- KSmS$_{2}$ (space group R$\bar{3}$m, #166): DFT-PBEsol net magnetic moment μ 1.25 μB per atom
- Co5Ni2Si2Ge2 (space group P3m1): DFT-r2SCAN net magnetic moment μ 0.34 μB per atom
- Fe$_{5}$Co$_{2}$Ni (space group R3m, #160), +1.2% equibiaxial strain in (0001): DFT-PBEsol net magnetic moment μ 2.12 μB per atom
- Rh$_{2}$MnIn (space group P4/mmm, #123): SCAN net magnetic moment μ 1.14 μB per atom
- Ca$_{2}$MnBiO$_{6}$ (space group C2/m, #12), -2.4% axial strain along [010] at fixed cross-section: DFT-HSE06 net magnetic moment μ 0.36 μB per atom
- Sc$_{6}$CoNi (space group Pmmm, #47), uniaxial strain ∥ [010]: -2.4%: DFT-PBEsol net magnetic moment μ 0.03 μB per atom
- CoPt$_{3}$ (space group Pm$\bar{3}$m, #221), -1% equibiaxial strain in (110): DFT-r2SCAN (remark: doubtful: the cells may be in different spin or electronic states, so their differences needn't come from the stated change) net magnetic moment μ 0.77 μB per atom; vs experiment: unstrained Co0.25Pt0.75 (Pm-3m): saturation moment per atom = 0.7 μB
- Gd$_{2}$Sc$_{2}$O (space group P4/mmm, #123), external pressure of 8 GPa: DFT-HSE06 net magnetic moment μ 2.86 μB per atom
- Co$_{4}$Rh (space group I4/m, #87): DFT-PBEsol net magnetic moment μ 1.49 μB per atom
- FeZnPb$_{2}$O$_{6}$ (space group R3, #146): SOGGA net magnetic moment μ 0.41 μB per atom
- RuCoNiCu$_{2}$Al$_{5}$ (space group Amm2, #38): rev-vdW-DF2 net magnetic moment μ 0.01 μB per atom
- Ba2RuFeS6 (space group Fm-3m): PBEsol+SOC net magnetic moment μ 0.55 μB per atom